First-principles data

Formula & Space group & Case & Method & Remark & Result & experiment \\
\hline
(11-20)-oriented Ti4InC2P surface & P-6m2 & 4.7 Å thick & r2SCAN+SOC & doubtful: it includes the strain energy of another functional's geometry & E_surf 2.32 J m⁻² & - \\
digallium pentatelluride (Ga2Te5) & P-1 & - & rVV10 & doubtful: it relaxed to a cell whose proportions differ from the given one's by over 8% & V/N 32.9 Å³ per atom & - \\
CaRh3O4 & Pm-3n & neutral Rh vacancy, 32-atom cell & LDA & doubtful: the average over energy may be far from the value at the Fermi level itself, and can even change the other way & density of states within about 0.4 eV of the Fermi energy 0.841 states/eV per atom & - \\
(1 0 0)-oriented TaPd2Cu surface & I4/mmm & 5.8 Å thick & r²SCAN & - & density of states within about 0.2 eV of the Fermi energy 1.125 states/eV per atom & - \\
YCu4 & I4/mmm & (001) surface, 6.7 Å film & HISS & - & density of states within about 0.2 eV of the Fermi energy 0.323 states/eV per atom & - \\
Cu2HgSiSeTe3 & Cm & Zn on the Hg site (ZnHg), 1/4 substitution & optPBE-vdW & doubtful: it includes the strain energy of another functional's geometry & energy of substitution -0.71 eV & - \\
(11-20)-oriented La2RhAs2 surface & P6_3/mmc & 6.4 Å thick & r²SCAN & - & work function 3.50 eV & - \\
CdSb2O6 & P-31m & - & revTPSS & - & computed widest band gap in the vicinity of the Fermi level 1.726 eV; computed highest occupied to lowest unoccupied eigenvalue gap 1.726 eV & optical gap 3.48 eV (at an unstated temperature, from a diffuse-reflectance Tauc plot, on a powder) \\
(0 0 1)-oriented ZrCoGe surface & P4/nmm & 19.2 Å thick & LDA & doubtful: it includes the strain energy of another functional's geometry & E_surf 1.67 J m⁻² & - \\
Be4SbAsN6 & Cm & - & v2-sregTM & - & hole effective mass (harmonic mean over directions) 0.694 m0 & - \\
Si4C & C2/m & - & WC & - & density of states within about 0.4 eV of the Fermi energy 0.146 states/eV per atom & - \\
orthorhombic dimolybdenum carbide & - & O on the C site (OC), 1/8 substitution & GGA-PBEsol & - & density of states within about 0.4 eV of the Fermi energy 0.602 states/eV per atom & - \\
alpha-Li2IrO3 & C2/m & (010) surface, 4.2 Å film & GGA-PBEsol & - & E_surf 2.62 J m⁻² & - \\
La2Ni2Zn & C2/m & - & r²SCAN & - & Debye temperature from elastic constants 200.4 K & - \\
Hf2Co6B & P4/mmm & - & r²SCAN & - & density of states within about 0.4 eV of the Fermi energy 0.503 states/eV per atom; spin polarisation near the Fermi level -69.61 %; highest spin magnetic moment among all atomic sites 0.892 μB & - \\
Cu2NiPd4 & C2/m & - & MACE-MPA-0 (machine-learned potential) & - & polycrystalline transverse sound velocity 2.218 km/s; Debye temperature from elastic constants 308.5 K & - \\
Ca4Pd2N & I4/mmm & F on the N site (FN), 1/5 substitution & HSE06 & - & energy of substitution -4.39 eV & - \\
CuAlSTe & I2_12_12_1 & Cd on the Al site (CdAl), 1/8 substitution & GGA-PBEsol & - & energy of substitution 0.91 eV & - \\
ordered LaAs0.5P0.5 & P4/mmm & - & GGA-PBEsol & - & V/N 27.6 Å³ per atom & - \\
wurtzite indium nitride & - & Se on the In site (SeIn), 1/24 substitution & r²SCAN & - & computed widest band gap in the vicinity of the Fermi level 0.355 eV; computed highest occupied to lowest unoccupied eigenvalue gap 0.000 eV & undoped InN (P63mc): band gap 0.7 eV (approximate) \\
(3 1 1)-oriented gamma′-trinickel aluminide surface & Pm-3m & 6.4 Å thick & vdW-DF2 & doubtful: it includes the strain energy of another functional's geometry & E_surf 1.71 J m⁻² & - \\
Mn7InN2 & P4/mmm & - & PBEsol+DMFT & - & maximum long-time d-shell magnetic moment in the paramagnetic phase 3.892 μB; largest instantaneous d-shell moment m_inst 3.986 μB & - \\
Cs2PbSnGeTe4 & Cm & - & HSE06 & - & mean interatomic distance between tin and its 5 nearest neighbouring atoms 3.060 angstrom; mean interatomic distance between germanium and its 5 nearest neighbouring atoms 2.961 angstrom & - \\
Hf2TiNbN4 & R3m & - & HISS & - & density of states within about 0.2 eV of the Fermi energy 0.292 states/eV per atom & - \\
(0 1 0)-oriented Sc3Sb2Te surface & C2/m & 12.3 Å thick & HSE06 & doubtful: it includes the strain energy of another functional's geometry & E_surf 1.24 J m⁻² & - \\
(10-10)-oriented Mg3Y3CuGe2 surface & P-62m & 18.6 Å thick & r²SCAN & - & work function 3.01 eV & - \\
Fe6Ga2B & P31m & neutral Fe antisite on the Ga site (FeGa), supercell size: 27 atoms & r²SCAN & - & average displacement of first-nearest-neighbor atoms away from the defect site -0.004 angstrom; maximum host-atom displacement Δr_max 0.092 angstrom & - \\
Y2Pt9Ag & P4/mmm & neutral Ag antisite on the Pt site (AgPt) (site 4 of 4), 24-atom supercell, elemental reference states & MS-B86bl & doubtful: it includes the strain energy of another functional's geometry & energy of formation 0.28 eV & - \\
V3C2 & Cmcm & - & HSE06 & - & density of states within about 0.4 eV of the Fermi energy 0.345 states/eV per atom & - \\
Y4BiAs2Se & P2/m & Lu on the Y site (LuY) (next to 3 As, 2 Bi and 1 Se), 1/16 substitution & r²SCAN & - & energy of substitution 0.35 eV & - \\
NiZn2Al6 & P31m & neutral vacant Al site (VAl) (4-fold site), 27-atom supercell, elemental reference states & GGA-PBEsol & - & energy of formation 1.27 eV & - \\
Ti5Mo3C2N2 & C2 & neutral vacant Mo site (VMo) (next to 1 C and 2 N), supercell size: 36 atoms & r2SCAN+SOC & - & density of states within about 0.4 eV of the Fermi energy 0.570 states/eV per atom & - \\